First-principles data

formula; symmetry; case; theory; remark; result; measured
trigonal Fe₂In₃; No. 164; -1% (0001) biaxial strain; AM05; -; "density of states within about 0.2 eV of the Fermi level 0.596 states/eV per atom; spin polarisation near the Fermi level -50.75 %; largest spin moment on one atom 2.176 μB"; -
hexagonal WSi₂; No. 180; +2% [0001] uniaxial strain; SCAN; -; "onset of strong absorption (10 per μm) 1.456 eV; reflectance at 589 nm 55.15 %; refractive index at 589 nm 6.164; extinction coefficient at 589 nm 1.911; refractive index at 193 nm 2.523; extinction coefficient at 193 nm 3.571"; unstrained WSi2 (C11b, I4/mmm): refractive index 3.793 (single crystal, at 400 nm, in the basal plane, reflectivity and ellipsometry)
RhPt5; Cmmm; -; r2SCAN+SOC; -; density of states within about 0.2 eV of the Fermi level 1.650 states/eV per atom; -
orthorhombic TiHf₂TaSi₄; No. 47; uniaxial [100] strain of +1.5%, laterally clamped; DFT (r2SCAN); -; "mean distance to the nearest neighbour 2.641 Å; shortest distance from Hf to its first shell of neighbours 2.709 Å; longest distance from Hf to its first shell of neighbours 3.042 Å"; -
cubic Ta; No. 223; -; PBEsol+SOC; -; density of states within about 0.2 eV of the Fermi level 1.089 states/eV per atom; -
monoclinic CuBS₂; No. 4; +1.5% [001] uniaxial strain; hybrid DFT (HSE06); -; "theoretical smallest direct gap 2.273 eV; hole mass (harmonic mean over directions) 1.353 m_e; energy relative to the unstrained cell 1.495 meV/atom; uniaxial stress, positive in tension 1.988 GPa"; unstrained CuBS2 (I-42d): band gap 3.61 eV (powder, UV-Vis diffuse reflectance)
Ti4AuC2As; P-6m2; -; DFT (r2SCAN); -; volume 13.6 Å³/atom; -
orthorhombic Mg₃HfTi₂Cu₆; No. 65; -; DFT (r2SCAN); -; "density 6.582 g/cm³; mean distance to the nearest neighbour 2.656 Å; lattice constant a 4.367 Å; lattice constant b 13.11 Å; lattice constant c 6.419 Å; mean distance from the Cu site to its first shell of neighbours 2.865 Å"; -
trigonal Fe₃CoPdNi; No. 156; -; HISS; -; theoretical band gap 0.00 eV; -
β1-K₂UF₆; -; -; DFT-PBEsol; -; lowest optical phonon at the zone centre (negative if imaginary) 65.49 cm⁻¹; -
monoclinic Y₃ScPt₄Ag₄; No. 8; +3.6% [100] uniaxial strain; DFT-PBEsol; -; volume 19.4 Å³/atom; -
Hf6ZnBi2; P-62m; -; TM; doubtful: it includes the strain energy of another functional's geometry; formation energy -0.25 eV/atom; -
triclinic C₂₄H₁₈N₆; No. 2; P = 0.5 GPa; SCC-DFTB+LJ (tight binding); -; theoretical smallest direct gap 0.348 eV; -
tetragonal CdGa₂; No. 139; -; hybrid DFT (HSE06); doubtful: it relaxed to a cell whose proportions differ from the given one's by over 8%; elastic constant C44 4.06 GPa; -
orthorhombic Mn₃Fe₂Co₂; No. 69; P = 3 GPa; DFT (r2SCAN); -; "density of states within about 0.2 eV of the Fermi level 0.636 states/eV per atom; spin polarisation near the Fermi level -52.58 %; largest spin moment on one atom 3.626 μB"; -
Ni4Cu3; I4/mmm; +1.5% biaxial strain in the (001) plane; DFT (r2SCAN); -; volume 11.0 Å³/atom; -
Ag2SrO2; P-3m1; on the lattice of Na2SrO2; DFT-PBEsol; -; theoretical band gap 0.00 eV; -
orthorhombic GaVO₄; No. 63; -0.75% [100] uniaxial strain; DFT-PBEsol; -; theoretical smallest direct gap 3.198 eV; -
tetragonal LiZrIrSn; No. 129; -; DFT (r2SCAN); -; "density 9.562 g/cm³; mean distance to the nearest neighbour 2.762 Å"; -
monoclinic BiSeI; No. 11; -; r2SCAN+D3(BJ); -; formation energy -0.61 eV/atom; BiSeI (Pnma): formation enthalpy -102.4 kJ/mol (powder, 298 K, EMF with an ionic-liquid electrolyte)
HgS; R3m; -; DFT-PBEsol; -; volume 25.5 Å³/atom; HgS (F-43m): volume 25.05 Å³/atom (diffraction)
AlB2-type MoB₂; -; -3% (11-20) biaxial strain; optB88-vdW; -; volume 8.6 Å³/atom; unstrained MoB2 (P6/mmm): volume 8.27 Å³/atom (diffraction)
cubic Lu₂Pb₂O₇; No. 227; P = 4 GPa; DFT (r2SCAN); -; volume 13.2 Å³/atom; -
tetragonal Ti₂CoAl; No. 139; -; DFT-PBEsol; -; "density of states within about 0.2 eV of the Fermi level 0.881 states/eV per atom; spin polarisation near the Fermi level 13.64 %; largest spin moment on one atom 0.484 μB"; -
tetragonal HfV₅Cr₂; No. 139; -; DFT-PBEsol; -; lowest optical phonon at the zone centre (negative if imaginary) 122.7 cm⁻¹; -
beta-WB; No. 63; -; r2SCAN+SOC; -; "density of states within about 0.2 eV of the Fermi level 0.384 states/eV per atom; mean Fermi velocity 6.545 10⁵ m/s"; -
9R-ZnS; -; -; PET-OMat-S (machine-learned potential); -; bulk modulus 72 GPa; ZnS (zincblende, F-43m): bulk modulus 77 GPa (low-temperature limit)
monoclinic KInP₂S₇; No. 5; P = 0.5 GPa; r2SCANh; -; theoretical band gap 3.20 eV; -
In3Al2PSb4; Cm; -; DFT-PBEsol; doubtful: the gap is so narrow that the bands may be inverted; hole mass (harmonic mean over directions) 0.059 m_e; -
InAl3O6; C2/m; -; TPSS; doubtful; hole mass (harmonic mean over directions) 1.399 m_e; -
trigonal Ti₃Si₅C₈; No. 156; +2% (11-20) biaxial strain; DFT (r2SCAN); -; volume 11.7 Å³/atom; -
PuCo3; R-3m; +1.5% biaxial strain in the (0001) plane; DFT-PBEsol; doubtful; "density of states within about 0.4 eV of the Fermi level 2.013 states/eV per atom; spin polarisation near the Fermi level 73.43 %; largest spin moment on one atom 4.600 μB; energy relative to the unstrained cell 4.911 meV/atom; mean in-plane stress, positive in tension 3.807 GPa"; -